Calculated properties

Ta<sub>11</sub>Cr [No. 65], at 16 GPa
functional: r2SCAN
volume per atom: 16.4 Å^3/atom

ordered Rb<sub>0.5</sub>K<sub>0.5</sub>Cu<sub>2</sub>Cl<sub>2</sub>I [No. 6], ε<sub>biax</sub> = +1.5% in the (100) plane
functional: r2SCAN
volume per atom: 26.6 Å^3/atom

Sc3Sb2Te [P-3m1]
functional: HSE06
volume per atom: 25.2 Å^3/atom

In<sub>3</sub>B<sub>2</sub>As<sub>5</sub> [No. 44]
functional: PET-OMAD-S (machine-learned potential)
volume per atom: 21.4 Å^3/atom

GaAlNBi [No. 31], ε<sub>biax</sub> = +3.6% in the (010) plane
functional: r²SCAN+D3(BJ)
volume per atom: 20.7 Å^3/atom

In<sub>3</sub>Ga<sub>4</sub>N<sub>3</sub>As<sub>4</sub> [No. 160]
functional: PET-OMat-S (machine-learned potential)
volume per atom: 20.4 Å^3/atom

Nb<sub>4</sub>Cu [No. 69]
functional: MACE-MPA-0 (machine-learned potential)
volume per atom: 17.2 Å^3/atom

NbV4Rh [F-43m]
functional: r²SCAN+rVV10
volume per atom: 14.1 Å^3/atom

Sb<sub>7</sub>O<sub>5</sub>F<sub>11</sub> [No. 5]
functional: PBEsol
volume per atom: 14.6 Å^3/atom

ordered GaAsSe<sub>1.5</sub>Te<sub>1.5</sub> [No. 10], ε_[010] = +0.5%, uniaxial
functional: HSE06
volume per atom: 26.1 Å^3/atom

IrNi<sub>3</sub>Cu<sub>3</sub> [No. 107]
functional: PBEsol
volume per atom: 11.5 Å^3/atom

TiRhPtCu [No. 47], at 6 GPa
functional: LDA
volume per atom: 13.0 Å^3/atom

Cs2FeF5 [P4/mmm]
functional: PBEsol
volume per atom: 21.4 Å^3/atom

NbCu3Al [Cmcm]
functional: HSE06
volume per atom: 13.6 Å^3/atom

Li2GeBr4 [I4/mmm]
functional: PBE0
volume per atom: 29.9 Å^3/atom

CeAsSb [P4/nmm]
functional: HSE06
volume per atom: 24.7 Å^3/atom

K<sub>2</sub>TiBr<sub>4</sub>I<sub>2</sub> [No. 12]
functional: HSE06
volume per atom: 36.3 Å^3/atom

Co<sub>5</sub>NiO<sub>8</sub> [No. 216]
functional: PBEsol
remark: doubtful: the cell isn't fully relaxed
volume per atom: 9.0 Å^3/atom

ScZr<sub>2</sub>In<sub>3</sub> [No. 65]
functional: MACE-MPA-0 (machine-learned potential)
volume per atom: 22.2 Å^3/atom

K2TeCl4Br2 [I4/mmm]
functional: HSE06
volume per atom: 32.3 Å^3/atom

tetragonal CsO<sub>2</sub>
functional: PET-OMat-S (machine-learned potential)
volume per atom: 24.7 Å^3/atom
measured: volume = 24.55 Å³/atom (diffraction)

TeOI2 [Pmmn]
functional: rev-vdW-DF2
volume per atom: 32.5 Å^3/atom

Ca<sub>2</sub>MgSi<sub>2</sub>O<sub>7</sub> [No. 113]
functional: r2SCAN
volume per atom: 12.7 Å^3/atom
measured: volume = 12.93 Å³/atom (diffraction)

Cd<sub>3</sub>In [No. 221], ε<sub>biax</sub> = +2.4% in the (001) plane
functional: WC
volume per atom: 22.7 Å^3/atom

Cd<sub>5</sub>Cu [No. 65], at 2 GPa
functional: PBEsol
volume per atom: 18.5 Å^3/atom

TiTa2NiSi4 [Pmm2], at 1.5 GPa
functional: HSE06
volume per atom: 14.3 Å^3/atom

Y<sub>4</sub>P<sub>3</sub>Bi [No. 221]
functional: PBEsol
volume per atom: 24.1 Å^3/atom

Mo2WNi3AlGe2 [Pm]
functional: SevenNet-0 (machine-learned potential)
remark: doubtful: it relaxed to a cell whose proportions differ from the given one's by over 8%
volume per atom: 13.7 Å^3/atom

ordered Al<sub>2</sub>Sn<sub>0.5</sub>Ge<sub>0.5</sub>Te [No. 82], ε_[110] = -1.2%, uniaxial
functional: HSE06
volume per atom: 28.3 Å^3/atom

SnW<sub>3</sub>Se<sub>5</sub>Te<sub>3</sub> [No. 156]
functional: LDA
volume per atom: 22.7 Å^3/atom

Sc<sub>4</sub>Ag<sub>2</sub>TlAl [No. 166]
functional: r2SCAN
volume per atom: 20.7 Å^3/atom

Ca<sub>4</sub>ZnO<sub>5</sub> [No. 79]
functional: r2SCAN
volume per atom: 13.1 Å^3/atom